DFT results

With r2SCAN+DMFT at 600 K with a fixed double counting, paramagnetic, we obtain for FeRh₃Bi₈ (Cm) (double counting: fixed, bands: r2scan, kelvin: 600) a DMFT gap in the paramagnetic phase of 0.0 eV, a maximum single-axis long-lived local moment of the paramagnetic phase from DMFT of 1.40 μ_B and a largest unscreened (instantaneous) local moment along one axis within DMFT of 2.06 μ_B.
Calculations on YMnO3 (P63cm) (double counting: following, bands: pbesol, kelvin: 600) with PBEsol+DMFT at 600 K with no U on the anions, paramagnetic yield a DMFT gap in the paramagnetic phase of 0.7 eV, a maximum single-axis long-lived local moment of the paramagnetic phase from DMFT of 3.85 μ_B and a largest unscreened (instantaneous) local moment along one axis within DMFT of 3.96 μ_B. Experiment gives YMnO3 (P63cm) an optical gap of 1.35 eV (powder, absorption edge).
With r2SCAN+DMFT at 600 K with a fixed double counting, paramagnetic, we obtain for Zr₃Mn₂GaN (Fd3̄m) (double counting: fixed, bands: r2scan, kelvin: 600) a DMFT gap in the paramagnetic phase of 0.0 eV, a DMFT persistent local moment of 2.11 μ_B and an instantaneous on-site magnetic moment m_inst (DMFT) of 2.83 μ_B.
With PBEsol+DMFT at 600 K with a fixed double counting, paramagnetic, we obtain for YCo (Pnma) (double counting: fixed, bands: pbesol, kelvin: 600) a DMFT gap in the paramagnetic phase of 0.0 eV, a mass enhancement m*/m from DFT+DMFT of 1.40, a Sommerfeld parameter γ per f.u. in dynamical mean-field theory (DMFT) of 5.4 mJ/(mol K²), a maximum single-axis long-lived local moment of the paramagnetic phase from DMFT of 0.30 μ_B and a largest unscreened (instantaneous) local moment along one axis within DMFT of 1.46 μ_B.
Calculations on HfMnSiH (P4/nmm) (double counting: fixed, bands: r2scan, kelvin: 600) with r2SCAN+DMFT at 600 K with a fixed double counting, paramagnetic yield a DMFT gap in the paramagnetic phase of 0.0 eV, a maximum single-axis long-lived local moment of the paramagnetic phase from DMFT of 1.77 μ_B and a largest unscreened (instantaneous) local moment along one axis within DMFT of 2.46 μ_B.
With r2SCAN+DMFT at 600 K with a fixed double counting, paramagnetic, we obtain for FeSi-type MnSi (double counting: fixed, bands: r2scan, kelvin: 600) a DMFT gap in the paramagnetic phase of 0.0 eV, a DMFT persistent local moment of 0.64 μ_B and an instantaneous on-site magnetic moment m_inst (DMFT) of 1.94 μ_B. When MnSi (P213) is measured, the band gap is 0 eV (a metal, no gap).
With PBEsol+DMFT at 600 K with a fixed double counting, paramagnetic, we obtain for ScZrVFe₃ (P6₃mc) (double counting: fixed, bands: pbesol, kelvin: 600) a DMFT gap in the paramagnetic phase of 0.0 eV, a mass enhancement m*/m from DFT+DMFT of 1.80, a Sommerfeld parameter γ per f.u. in dynamical mean-field theory (DMFT) of 56.6 mJ/(mol K²), a maximum single-axis long-lived local moment of the paramagnetic phase from DMFT of 0.76 μ_B and a largest unscreened (instantaneous) local moment along one axis within DMFT of 1.97 μ_B.
With PBEsol+DMFT at 600 K with a fixed double counting, paramagnetic, we obtain for V3Co2Ru6Zn (P-3m1) (double counting: fixed, bands: pbesol, kelvin: 600) a DMFT gap in the paramagnetic phase of 0.0 eV, a mass enhancement m*/m from DFT+DMFT of 2.29, a Sommerfeld parameter γ per f.u. in dynamical mean-field theory (DMFT) of 116.6 mJ/(mol K²), a maximum single-axis long-lived local moment of the paramagnetic phase from DMFT of 1.28 μ_B and a largest unscreened (instantaneous) local moment along one axis within DMFT of 1.79 μ_B.
With r2SCAN+DMFT at 600 K with a fixed double counting, paramagnetic, we obtain for VCo₇ (P6̄m2) a DMFT gap in the paramagnetic phase of 0.0 eV, a largest unscreened (instantaneous) local moment along one axis within DMFT of 1.84 μ_B and a maximum single-axis long-lived local moment of the paramagnetic phase from DMFT of 0.56 μ_B.
Calculations on Hf₂Ti₅ (R3̄m) (double counting: fixed, bands: pbesol, kelvin: 600) with PBEsol+DMFT at 600 K with a fixed double counting, paramagnetic yield a DMFT gap in the paramagnetic phase of 0.0 eV, a mass enhancement m*/m from DFT+DMFT of 1.37, a Sommerfeld parameter γ per f.u. in dynamical mean-field theory (DMFT) of 26.8 mJ/(mol K²), a maximum single-axis long-lived local moment of the paramagnetic phase from DMFT of 0.69 μ_B and a largest unscreened (instantaneous) local moment along one axis within DMFT of 1.79 μ_B.
Calculations on Ti₃Mn₃GeSi₂ (P6̄2m) (double counting: fixed, bands: r2scan, kelvin: 600) with r2SCAN+DMFT at 600 K with a fixed double counting, paramagnetic yield a DMFT gap in the paramagnetic phase of 0.0 eV.
With PBEsol+DMFT at 600 K with a fixed double counting, paramagnetic, we obtain for ScNiPt₂ (P4/mmm) (double counting: fixed, kelvin: 600) a DMFT gap in the paramagnetic phase of 0.0 eV, a mass enhancement m*/m from DFT+DMFT of 1.60, a Sommerfeld parameter γ per f.u. in dynamical mean-field theory (DMFT) of 15.9 mJ/(mol K²), a maximum single-axis long-lived local moment of the paramagnetic phase from DMFT of 0.30 μ_B and a largest unscreened (instantaneous) local moment along one axis within DMFT of 1.02 μ_B.
Calculations on NbMn₆Al₆Si₈ (C2) with PBEsol+DMFT at 600 K with a fixed double counting, paramagnetic yield a DMFT gap in the paramagnetic phase of 0.0 eV, a mass enhancement m*/m from DFT+DMFT of 1.62, a Sommerfeld parameter γ per f.u. in dynamical mean-field theory (DMFT) of 37.4 mJ/(mol K²), a largest unscreened (instantaneous) local moment along one axis within DMFT of 2.01 μ_B and a maximum single-axis long-lived local moment of the paramagnetic phase from DMFT of 0.62 μ_B.
With r2SCAN+DMFT at 600 K with a fixed double counting, paramagnetic, we obtain for Ti4MnC3 (P63/mmc) (double counting: fixed, bands: r2scan, kelvin: 600) a DMFT gap in the paramagnetic phase of 0.0 eV, a DMFT persistent local moment of 3.26 μ_B and an instantaneous on-site magnetic moment m_inst (DMFT) of 3.51 μ_B.
With PBEsol+DMFT at 600 K with a fixed double counting, paramagnetic, we obtain for Co₂TiIn (P6₃/mmc) a DMFT gap in the paramagnetic phase of 0.0 eV, a mass enhancement m*/m from DFT+DMFT of 1.83, a Sommerfeld parameter γ per f.u. in dynamical mean-field theory (DMFT) of 18.5 mJ/(mol K²), a largest unscreened (instantaneous) local moment along one axis within DMFT of 1.61 μ_B and a maximum single-axis long-lived local moment of the paramagnetic phase from DMFT of 0.45 μ_B.
Calculations on perovskite ScVO₃ (u: 8.0, double counting: following, bands: r2scan, kelvin: 600) with r2SCAN+DMFT at 600 K with U = 8 eV, paramagnetic yield a DMFT gap in the paramagnetic phase of 1.8 eV, a maximum single-axis long-lived local moment of the paramagnetic phase from DMFT of 1.92 μ_B and a largest unscreened (instantaneous) local moment along one axis within DMFT of 2.11 μ_B.
With PBEsol+DMFT at 600 K with a fixed double counting, paramagnetic, we obtain for MnSi2 (I4/mmm) a DMFT gap in the paramagnetic phase of 0.0 eV, a largest unscreened (instantaneous) local moment along one axis within DMFT of 1.95 μ_B and a maximum single-axis long-lived local moment of the paramagnetic phase from DMFT of 0.87 μ_B.
Calculations on Y₆CrTe₂ (P6̄2m) (double counting: fixed, bands: r2scan, kelvin: 600) with r2SCAN+DMFT at 600 K with a fixed double counting, paramagnetic yield a DMFT gap in the paramagnetic phase of 0.0 eV, a DMFT persistent local moment of 1.79 μ_B and an instantaneous on-site magnetic moment m_inst (DMFT) of 2.82 μ_B.
With PBEsol+DMFT at 600 K with a fixed double counting, paramagnetic, we obtain for Cr₂Mn₂Fe₂Si₅ (Ibam) (double counting: fixed, kelvin: 600) a DMFT gap in the paramagnetic phase of 0.0 eV, a mass enhancement m*/m from DFT+DMFT of 1.79, a Sommerfeld parameter γ per f.u. in dynamical mean-field theory (DMFT) of 63.6 mJ/(mol K²), a maximum single-axis long-lived local moment of the paramagnetic phase from DMFT of 0.80 μ_B and a largest unscreened (instantaneous) local moment along one axis within DMFT of 2.09 μ_B.
Calculations on YFe₄Al₈ (I4/mmm) (double counting: fixed, bands: r2scan, kelvin: 600) with r2SCAN+DMFT at 600 K with a fixed double counting, paramagnetic yield a DMFT gap in the paramagnetic phase of 0.0 eV, a maximum single-axis long-lived local moment of the paramagnetic phase from DMFT of 0.93 μ_B and a largest unscreened (instantaneous) local moment along one axis within DMFT of 1.88 μ_B.
With PBEsol+DMFT at 600 K with a fixed double counting, paramagnetic, we obtain for ZrTiVMn₃ (P4mm) a DMFT gap in the paramagnetic phase of 0.0 eV, a mass enhancement m*/m from DFT+DMFT of 2.50, a Sommerfeld parameter γ per f.u. in dynamical mean-field theory (DMFT) of 47.3 mJ/(mol K²), a largest unscreened (instantaneous) local moment along one axis within DMFT of 2.79 μ_B and a maximum single-axis long-lived local moment of the paramagnetic phase from DMFT of 2.10 μ_B.
Calculations on Co₆RhPd (Fm3̄m) (double counting: fixed, bands: r2scan, kelvin: 600) with r2SCAN+DMFT at 600 K with a fixed double counting, paramagnetic yield a DMFT gap in the paramagnetic phase of 0.0 eV, a maximum single-axis long-lived local moment of the paramagnetic phase from DMFT of 0.79 μ_B and a largest unscreened (instantaneous) local moment along one axis within DMFT of 1.63 μ_B.
Calculations on Mn₂NiSi₃ (P2₁2₁2₁) (double counting: fixed, bands: pbesol, kelvin: 600) with PBEsol+DMFT at 600 K with a fixed double counting, paramagnetic yield a DMFT gap in the paramagnetic phase of 0.0 eV, a mass enhancement m*/m from DFT+DMFT of 1.81, a Sommerfeld parameter γ per f.u. in dynamical mean-field theory (DMFT) of 24.2 mJ/(mol K²), a maximum single-axis long-lived local moment of the paramagnetic phase from DMFT of 0.89 μ_B and a largest unscreened (instantaneous) local moment along one axis within DMFT of 2.06 μ_B.
Calculations on Co₃Ni₄ (Immm) with r2SCAN+DMFT at 600 K with a fixed double counting, paramagnetic yield a DMFT gap in the paramagnetic phase of 0.0 eV, a largest unscreened (instantaneous) local moment along one axis within DMFT of 1.61 μ_B and a maximum single-axis long-lived local moment of the paramagnetic phase from DMFT of 0.88 μ_B.